When monoclinic Ge<sub>2</sub>HfO<sub>8</sub>Sn (Pm, No. 6) is calculated with DFT-HSE06, the theoretical maximum bandgap in the neighbourhood of the Fermi energy is 3.430 eV and the theoretical HOMO-LUMO energy gap ΔE<sub>HL</sub> is 3.430 eV.

When Pb<sub>Cu</sub> in chalcopyrite BCuS<sub>2</sub> (doped with 10% lead) is calculated with DFT-HSE06, the theoretical maximum bandgap in the neighbourhood of the Fermi energy is 1.913 eV and the theoretical HOMO-LUMO energy gap ΔE<sub>HL</sub> is 0.000 eV. Experiment gives undoped BCuS2 (I-42d) a band gap of 3.61 eV (powder, UV-Vis diffuse reflectance).

When neutral V<sub>Sr</sub> (site 2 of 2) in monoclinic InLaSr<sub>2</sub>Te<sub>4</sub> (P2/m, No. 10) (32 atoms per supercell) is calculated with DFT-PBEsol, the theoretical maximum bandgap in the neighbourhood of the Fermi energy is 0.258 eV and the theoretical HOMO-LUMO energy gap ΔE<sub>HL</sub> is 0.000 eV.

When neutral V<sub>As</sub> in trigonal As<sub>2</sub>O<sub>6</sub>Ra (P-31m, No. 162) (27 atoms per supercell) is calculated with DFT-HSE06, the theoretical maximum bandgap in the neighbourhood of the Fermi energy is 1.965 eV, the theoretical HOMO-LUMO energy gap ΔE<sub>HL</sub> is 1.500 eV, the total spin moment m<sub>s</sub> of the cell is 5 Bohr magnetons and the maximum spin magnetic moment on a single atom is 0.689 Bohr magnetons.

When a neutral F interstitial in SrY2F8 (P4/mmm) (33-atom cell) is calculated with DSH (remark: doubtful), the theoretical maximum bandgap in the neighbourhood of the Fermi energy is 6.794 eV.

We ran PBEsol+D3 on tetragonal Ag<sub>3</sub>AlGa<sub>2</sub>Se<sub>6</sub> (I-4, No. 82) and found that its theoretical maximum bandgap in the neighbourhood of the Fermi energy is 0.721 eV and its theoretical HOMO-LUMO energy gap ΔE<sub>HL</sub> is 0.721 eV.

We ran DD-r²SCANH on Gd substituting for Hf in HfO2 (P42/nmc) (1 in 8) and found that its theoretical maximum bandgap in the neighbourhood of the Fermi energy is 6.349 eV, its theoretical HOMO-LUMO energy gap ΔE<sub>HL</sub> is 0.000 eV, its total spin moment m<sub>s</sub> of the cell is 6 Bohr magnetons and its maximum spin magnetic moment on a single atom is 6.782 Bohr magnetons. In experiments on undoped HfO2 (amorphous), the band gap is 5.7 eV (electron energy loss spectroscopy).

We ran LAK on Au<sub>Hg</sub> in rhombohedral CdHgS<sub>2</sub> (R-3m, No. 166) (site fraction 1/7) and found that its theoretical maximum bandgap in the neighbourhood of the Fermi energy is 1.370 eV and its theoretical HOMO-LUMO energy gap ΔE<sub>HL</sub> is 0.000 eV.

We ran DFT-r2SCAN on Pt<sub>Li</sub> in orthorhombic AsLi<sub>2</sub>NaO<sub>4</sub> (Pmn2<sub>1</sub>, No. 31) (doped with 12.5% platinum) and found that its theoretical maximum bandgap in the neighbourhood of the Fermi energy is 1.337 eV and its theoretical HOMO-LUMO energy gap ΔE<sub>HL</sub> is 1.337 eV.

We ran DFT-HSE06 on Sb substituting for Sn (site 4 of 5) in Sn5Ge3O8 (Pmm2) (1 in 10) and found that its theoretical maximum bandgap in the neighbourhood of the Fermi energy is 0.285 eV and its theoretical HOMO-LUMO energy gap ΔE<sub>HL</sub> is 0.000 eV.

We ran DFT-HSE06 on trigonal C<sub>6</sub>Mn<sub>2</sub>N<sub>6</sub>Ru (P-31m, No. 162) and found that its theoretical maximum bandgap in the neighbourhood of the Fermi energy is 4.606 eV, its theoretical HOMO-LUMO energy gap ΔE<sub>HL</sub> is 4.606 eV and its maximum spin magnetic moment on a single atom is 4.494 Bohr magnetons.

When Ga substituting for Ge in clinopyroxene CaZnGe2O6 (C2/c) (1 in 8) is calculated with r²SCAN+D3(BJ), the theoretical maximum bandgap in the neighbourhood of the Fermi energy is 3.148 eV and the theoretical HOMO-LUMO energy gap ΔE<sub>HL</sub> is 0.000 eV.